With GW (G0W0 from PBE), we obtain for hafnium germanate in I-4m2 a calculated minimum direct energy gap of 5.604 eV.
Calculations on rock-salt yttrium bismuthide in Fm-3m with AM05 yield a B0 of 61 GPa.
Experimentally, InS (Pnnm) has a highest zone-centre phonon of 317.6 cm⁻¹ (single crystal, 300 K, Raman scattering). Calculations on orthorhombic indium monosulfide with DFT-PBEsol (remark: without LO-TO splitting) yield a top zone-centre optical mode of 318 1/cm.
With SevenNet-0 (machine-learned potential), we obtain for TeSiO₄ in Cmmm a lowest Γ-point phonon frequency excluding acoustic modes (imaginary reported as negative) of -96.48 1/cm.
Experimentally, AlN (F-43m) has a highest zone-centre phonon of 646 cm⁻¹ (film, infrared spectroscopic ellipsometry). Calculations on aluminum nitride in Fm-3m with PET-MAD-S 1.6 (machine-learned potential) (remark: without LO-TO splitting) yield a top zone-centre optical mode of 447 1/cm.
Measurements on SiC (P63mc) find a longitudinal speed of sound of 13300 m/s (6H, 300 K, ultrasonic resonance) and a Debye temperature of 1200 K (6H, 300 K). Measurements on SiC (phase not stated) find a transverse speed of sound of 7640 m/s, or 7.64 km/s (ceramic, density 3.1 g/cm3, acoustic microscopy pulse echo). Calculations on moissanite-6H (silicon carbide) (P63mc configuration 2 prior to optimization) with rev-vdW-DF2 yield a polycrystalline longitudinal sound velocity of 12.08 km/s, a transverse sound velocity vt of the polycrystalline aggregate of 7.670 km/s and a θD from elastic constants of 1149 K.
As measured, Cu2CdSnSe4 (I-42m) has a volume of 24.26 Å³/atom (diffraction). With PET-OMat-S+D3(BJ) (machine-learned potential), we obtain for stannite-type copper cadmium tin selenide a V/N of 24.3 Å³ per atom.
Experiment gives GeSb4Te7 (amorphous) an optical gap of 0.5 eV (film, optical transmission). Calculations on hexagonal GeSb4Te7 in P-3m1 (-2.4% biaxial strain in the (0001) plane) with HSE03 yield a calculated band gap Eg of 0.32 eV.